Computed values

- MgZnS2 in I-42d: vdW-DF-cx (remark: without LO-TO splitting) maximum zone-center phonon frequency (no LO-TO splitting) 356 cm^-1
- VTe2 (vanadium ditelluride) in P-3m1: rVV10 (remark: without LO-TO splitting) maximum zone-center phonon frequency (no LO-TO splitting) 248 cm^-1
- Mg2Y in I4/mmm: optB88-vdW heat of formation -0.06 eV per atom [experiment: Mg2Y (P63/mmc): formation enthalpy -42.61 kJ/mol (calorimetry)]
- CuPt in Pmma: r2SCAN heat of formation -0.13 eV per atom